Calculated properties

a cubic InN(110) slab (3.5 Å film) was studied in PET-OMAD-S (machine-learned potential), where its surface energy equals 1.2 J/m2. The (11-20) surface of Cd2HgS2Te (P3m1) (8.6 Å film) was studied in PBEsol, where its ionization energy equals 5.4 eV. rutile IrO2 was studied in PBEsol, where its energy of formation equals -0.9 eV/atom. Experimentally, IrO2 (P42/mnm) has a formation enthalpy of -240.16 kJ/mol (298 K). Within SevenNet-0 (machine-learned potential), rhombohedral Rh3CoNi2 (R32) is found to have a bulk modulus of 206 GPa. HfTi3Si8 (Amm2) was studied in r²SCAN, where its lattice constant a equals 7.166 Å, its lattice constant b equals 3.565 Å and its lattice constant c equals 13.83 Å. scheelite-type CaMoO4 (I4_1/a) was studied in PBE, where its lattice constant a equals 5.284 Å, its lattice constant c equals 11.57 Å, its density equals 4.111 g/cm³, its mean distance to the nearest neighbour equals 1.902 Å and its shortest distance between two atoms equals 1.788 Å. Measurements on it find a = 5.23, c = 11.44 Å and a density of 4.23 g/cm³ (powellite, specific gravity of mineral). Within HSE06@PBE, thortveitite-type In2Ge2O7 (C2/m) is found to have a calculated band gap of 3.4 eV. In experiments on it, the band gap is 4.43 eV. an orthorhombic PdNiAlBi(100) slab (Pmn2_1) (12.5 Å film) was studied in PBE, where its calculated band gap equals 0.0 eV. Within PBEsol, a monoclinic Ge7C(010) slab (Cm) (9.5 Å film) is found to have a calculated band gap of 0.0 eV. A neutral La-on-In antisite defect in cubic LaIn3 (Pm-3m) (32-atom cell) was studied in PBEsol, where its density of states within about 0.4 eV of the Fermi level equals 0.517 states/eV per atom. Within PBEsol, Te substituting for Sb in ZnSnSb2 (I-42d) (1 in 16) (remark: doubtful) is found to have a substitution energy of -0.2 eV. Within PET-MAD-S 1.6 (machine-learned potential), orthorhombic RbBaI3 (Pnma) is found to have an energy of formation of -2.1 eV/atom. Within rev-vdW-DF2, Sn4Ge4SSe5Te2 (Pm) is found to have a mean distance from Ge to its 3 nearest neighbours of 2.636 Å and a mean distance from Sn to its 3 nearest neighbours of 2.848 Å. Within PBE, orthorhombic NbMoTaVS8 (Pmmm) is found to have an energy of formation of -0.7 eV/atom. A neutral I vacancy (site 2 of 2) in orthorhombic TlGeI3 (Cmcm) (30-atom cell, from the pure elements) was studied in r²SCAN (remark: doubtful), where its defect formation energy equals 2.6 eV. Within r²SCAN, cubic perovskite CaTiO3 is found to have a bulk modulus of 195 GPa. In experiments on CaTiO3 (Pnma), the bulk modulus is 170 GPa (in situ X-ray diffraction equation of state).